{"formula": "HoAu2", "sg": "I4/mmm", "xc": "RPBE", "heat of formation [eV/atom]": -0.9}
{"formula": "chalcopyrite AgInTe₂", "case": "on the r2SCAN+rVV10 structure", "lab value": "band gap 0.96 eV", "xc": "r2SCAN+rVV10 with independent particles and r2SCAN+rVV10's gap, where absorption reaches 1 per μm", "calculated optical band gap [eV]": 0.71}
{"formula": "scheelite CaO₄W", "xc": "r2SCANh", "highest zone-centre mode frequency (LO/TO splitting included) [1/cm]": 943}
{"formula": "calcite-type CCoO₃", "lab value": "formation enthalpy -1.4951 eV/atom (298 K)", "xc": "vdW-DF2", "heat of formation [eV/atom]": -1.3}
{"formula": "OsAl2", "sg": "I4/mmm", "lab value": "a = 3.162, c = 8.302 Å (MoSi2 type)", "xc": "revPBE", "a-axis length [angstrom]": 3.195, "c lattice constant [angstrom]": 8.376}
{"formula": "BCMo₂", "sg": "#63", "lab value": "Young's modulus 460 GPa (orthorhombic)", "xc": "r2SCANh", "G (polycrystalline average) [GPa]": 207, "isotropic Young's modulus [GPa]": 517, "orientation-averaged Poisson's ratio": 0.252, "second-order elastic constant C11 [GPa]": 587, "second-order elastic constant C12 [GPa]": 220, "second-order elastic constant C13 [GPa]": 223}
{"formula": "CaZn2", "sg": "Imma", "lab value": "formation enthalpy -22.5 kcal/mol, or -0.325 eV/atom (298 K)", "xc": "RPBE", "heat of formation [eV/atom]": -0.3}
{"formula": "MgSe₄SnSr", "sg": "#43", "lab value": "volume 28.47 Å³/atom (293 K, diffraction)", "xc": "HSE06", "volume [Å3/atom]": 29}